First-principles data

With HISS, we obtain for monoclinic ZnMoO$_{4}$ (zinc molybdate) (No. 14) a calculated band gap of 6.5 eV. Experimentally, ZnMoO4 (P2/c) has a band gap of 3.17 eV (powder, diffuse reflectance).